Computed values

We ran HSE on Ge substituting for In (site 3 of 4) in In4Al4P7As in Pm (1 in 8) and found that its computed largest gap near E_F is 0.977 eV and its computed gap between the highest occupied and lowest unoccupied levels is 0.000 eV.
We ran DFT-LDA on aluminum tetraoxycarbide (Al₄CO₄) in Cmc2₁ and found that its computed largest gap near E_F is 3.812 eV and its computed gap between the highest occupied and lowest unoccupied levels is 3.812 eV.
When Br at the I position (BrI) (site 2 of 2) in K₂NaYI₆ in R3 (1 of 18 replaced) is calculated with SOGGA, the computed largest gap near E_F is 3.421 eV and the computed gap between the highest occupied and lowest unoccupied levels is 3.421 eV.
We ran r²SCAN on Hf at the Ti position (HfTi) in pseudobrookite-type aluminum titanate (1 of 6 replaced) and found that its computed largest gap near E_F is 3.520 eV and its computed gap between the highest occupied and lowest unoccupied levels is 3.520 eV.
We ran DD-r2SCANH on CaSn2O5 in Cmcm and found that its computed largest gap near E_F is 4.572 eV and its computed gap between the highest occupied and lowest unoccupied levels is 4.572 eV.
When a neutral Zn vacancy defect (VZn) in zinc metatitanate (ZnTiO₃) in P1̄ (30 atoms/cell) is calculated with r2SCANh, the computed largest gap near E_F is 2.260 eV, the computed gap between the highest occupied and lowest unoccupied levels is 1.984 eV, the net magnetic moment of the simulation cell (spin only) is 2 μB and the maximum local spin moment is 0.805 μB. When undoped ZnTiO3 (R-3) is measured, the band gap is 3.1 eV.
We ran DD-RSH-CAM on ordered Mg₀.₇₅Hg₀.₂₅Se in P4̄3m and found that its computed largest gap near E_F is 2.864 eV and its computed gap between the highest occupied and lowest unoccupied levels is 2.864 eV.
We ran DFT-LDA on a neutral Sc self-interstitial (Scᵢ) in ScSnF₅ in C2/c (28 atoms/cell) and found that its computed largest gap near E_F is 2.217 eV and its computed gap between the highest occupied and lowest unoccupied levels is 0.104 eV.
We ran r²SCAN on Au at the Ag position (AuAg) in Cs₃K₂AgSb₂ in R3̄m (1 of 4 replaced) and found that its computed largest gap near E_F is 1.507 eV and its computed gap between the highest occupied and lowest unoccupied levels is 1.507 eV.
We ran r2SCAN+D4 on a neutral Al vacancy defect (VAl) (site 1 of 5) in ordered AlP₀.₈As₀.₂ in Cm (50 atoms/cell) (remark: doubtful: the run may have ended in a false, metastable or unconverged electronic or spin state) and found that its computed largest gap near E_F is 1.060 eV and its computed gap between the highest occupied and lowest unoccupied levels is 0.136 eV.
We ran PBE0 on ZrSi3O8 in Cmmm and found that its computed largest gap near E_F is 5.505 eV and its computed gap between the highest occupied and lowest unoccupied levels is 5.505 eV.
We ran DD-RSH-CAM on Ba₂PbB₆O₁₂ in R3̄ and found that its computed largest gap near E_F is 7.147 eV and its computed gap between the highest occupied and lowest unoccupied levels is 7.147 eV.
We ran TASK on Zn₃Ga₂Se₆ in R3 and found that its computed largest gap near E_F is 2.452 eV and its computed gap between the highest occupied and lowest unoccupied levels is 2.452 eV.
We ran HSE on a neutral S vacancy (site 1 of 6) in Cd4HgZnS6 in P3m1 (36-atom cell) and found that its computed largest gap near E_F is 1.709 eV and its computed gap between the highest occupied and lowest unoccupied levels is 1.709 eV.
We ran HISS on Hg2Mo2O7 in P-1 and found that its computed largest gap near E_F is 3.700 eV and its computed gap between the highest occupied and lowest unoccupied levels is 3.700 eV.
When Si at the In position (SiIn) (site 3 of 3) in ordered In₀.₇₅Ga₀.₂₅Se in P1̄ (1 of 12 replaced) is calculated with HSE06+D3(BJ), the computed largest gap near E_F is 0.679 eV and the computed gap between the highest occupied and lowest unoccupied levels is 0.000 eV.
When neutral Li at an interstitial site (Liᵢ) in CsMnO₆At in P312 (27 atoms/cell) is calculated with HSEsol (remark: doubtful), the computed largest gap near E_F is 1.191 eV.
When a neutral O self-interstitial (Oᵢ) in MgSn₂O₃ in Pmmn (24 atoms/cell) is calculated with r2SCAN+D3(BJ), the computed largest gap near E_F is 1.716 eV and the computed gap between the highest occupied and lowest unoccupied levels is 1.716 eV.
We ran AM05+SOC on a neutral Mg vacancy (site 1 of 3) in Mg3Zn4S7 in Cm (42-atom cell) (remark: doubtful: the moment doesn't fit the electron count, so bands are partly filled on this k-mesh) and found that its computed largest gap near E_F is 2.451 eV and its computed gap between the highest occupied and lowest unoccupied levels is 0.000 eV.
We ran r2SCAN+SOC on Ag substituting for Y in Y3ScO6 in R-3 (1 in 12) and found that its computed largest gap near E_F is 3.456 eV and its computed gap between the highest occupied and lowest unoccupied levels is 1.109 eV.
We ran r²SCAN on Re at the vanadium position (Re_V) in shcherbinaite (vanadium pentoxide) (1 of 8 replaced) (remark: doubtful) and found that its computed largest gap near E_F is 1.320 eV. Experiment gives undoped V2O5 (orthorhombic Pmmn) an optical gap of 2.11 eV (powder, 300 K, UV-vis diffuse reflectance).
We ran r²SCAN on NaSr₄B₃N₆ in Im3̄m and found that its computed largest gap near E_F is 2.484 eV and its computed gap between the highest occupied and lowest unoccupied levels is 2.484 eV.
We ran DD-RSH-CAM on Ir at the W position (IrW) in scheelite-type barium tungstate in I4₁/a (1 of 4 replaced) (remark: doubtful) and found that its computed largest gap near E_F is 3.675 eV.
When neutral H at an interstitial site (Hᵢ) in Ca₄Sb₂S in I4̄2d (28 atoms/cell) is calculated with r2SCAN+D3(BJ)-ATM, the computed largest gap near E_F is 1.446 eV and the computed gap between the highest occupied and lowest unoccupied levels is 0.000 eV.
We ran r²SCAN on LiZrRhPb in F4̄3m and found that its computed largest gap near E_F is 1.353 eV and its computed gap between the highest occupied and lowest unoccupied levels is 1.353 eV.
When Ru at the Zr position (RuZr) in zirconia (ZrO₂) in P4₂/nmc (1 of 16 replaced) is calculated with r2SCAN+D3(BJ)-ATM, the computed largest gap near E_F is 0.781 eV and the computed gap between the highest occupied and lowest unoccupied levels is 0.781 eV. Experimentally, undoped ZrO2 (tetragonal, P42/nmc) has a band gap of 5.8 eV.
When a neutral O vacancy defect (VO) (site 6 of 8) in ordered Mg₀.₃₇₅Cd₀.₁₂₅Zn₀.₅O in P3m1 (48 atoms/cell) is calculated with DD-RSH-CAM, the computed largest gap near E_F is 3.455 eV and the computed gap between the highest occupied and lowest unoccupied levels is 3.455 eV.
We ran HSE06+SOC on neutral Ar at an interstitial site (Arᵢ) in KNaTeBr₆ in P312 (27 atoms/cell) and found that its computed largest gap near E_F is 2.810 eV and its computed gap between the highest occupied and lowest unoccupied levels is 2.810 eV.
When orthorhombic antimony trisulfide is calculated with HSE, the computed largest gap near E_F is 1.821 eV and the computed gap between the highest occupied and lowest unoccupied levels is 1.821 eV. Measurements on it find a band gap of 1.7 eV (antimonite).
When As substituting for Ge (site 2 of 7) in Sn2Si5Ge7 in P1 (1 in 14) is calculated with r²SCAN, the computed largest gap near E_F is 0.485 eV and the computed gap between the highest occupied and lowest unoccupied levels is 0.000 eV.
When IGZO (InGaZnO₄) in R3m is calculated with DFT-LDA, the computed largest gap near E_F is 1.206 eV and the computed gap between the highest occupied and lowest unoccupied levels is 1.206 eV. In the lab, InGaZnO4 (R-3m) shows a band gap of 3.5 eV (single crystal).
When In at the Sn position (InSn) in ordered MgSn₀.₅Ge₀.₅N₂ in Pmn2₁ (1 of 4 replaced) is calculated with HSE, the computed largest gap near E_F is 1.624 eV, the computed gap between the highest occupied and lowest unoccupied levels is 0.917 eV, the net magnetic moment of the simulation cell (spin only) is 1 μB and the maximum local spin moment is 0.581 μB.